| compound | symmetry | system | theory | remark | result |
|---|---|---|---|---|---|
| delafossite YCuO2 | R-3m | (01-12) surface | r2SCAN+rVV10 | - | surface energy 0.9 J/m2 |
| Sc2MgGe2(2 2 1) surface | P4/mbm, No. 127 | - | DFT-r2SCAN | - | work function 4.0 eV |
| MgGaH5(0 1 1) surface | Pnma, No. 62 | - | DFT-r2SCAN | about 0.5 eV less on a face of like energy | semilocal electron affinity 2.95 eV; semilocal ionisation energy 7.24 eV |
| thortveitite-type In2Ge2O7 | C2/m | - | DFT-r2SCAN | - | mean surface energy of the equilibrium shape 1.08 J/m²; share of the equilibrium shape on its main form of face 38 %; flatness of the equilibrium shape 1.28; elongation of the equilibrium shape 1.069; sphericity of the equilibrium shape 0.91; formation energy of a 5 nm particle -1.722 eV per atom |
| LiPt7 | Fm-3m, No. 225 | - | DFT-r2SCAN | - | shear modulus 83 GPa; Young's modulus 224 GPa |
| LiCu2F5 | C2/c, No. 15 | - | DFT-r2SCAN | - | bulk modulus 70 GPa |
| CaPt2AlSi | P4/nmm, No. 129 | - | DFT-r2SCAN | - | density 9.00 g/cm³; energy above competing phases 1 meV/atom; cohesive energy 5.43 eV/atom; states at Fermi level 0.53 per eV per atom |
| Ta6V7 | R-3m, No. 166 | - | DFT-r2SCAN | - | energy of formation -0.1 eV/atom |
| Cu2PSe3 | Imm2, No. 44 | - | DFT-r2SCAN | - | shear modulus 28 GPa; Young's modulus 73 GPa |
| Na2WTe4O12 | C2/c, No. 15 | - | r2SCAN+rVV10 | - | calculated band gap 3.2 eV |
| La2Si3O9 | P63/m, No. 176 | - | DFT-r2SCAN | - | density 4.15 g/cm³; energy above competing phases 43 meV/atom; cohesive energy 6.73 eV/atom |
| ErPtAs | P63/mmc, No. 194 | - | DFT-r2SCAN | 4f moments left out | net moment 0.0 μB/atom |
| SrAlSiN3 | P21, No. 4 | - | an estimate of Ce³⁺'s light (PBEsol ΔSCF and a learned potential's force constants) | - | estimated Stokes shift of Ce³⁺ 0.39 eV; estimated width of each of Ce³⁺'s two emission bands at 300 K 250 meV |
| BaCu4As2 | R-3m | (11-20) surface | DFT-PBEsol | - | surface energy 0.8 J/m2 |
| AlTaO4 | Pbcn | - | DFT-HSE06 | - | calculated least direct gap 5.03 eV |
| SrCaSi(1 0 2) surface | Pnma, No. 62 | - | DFT-r2SCAN | - | surface energy 0.8 J/m2 |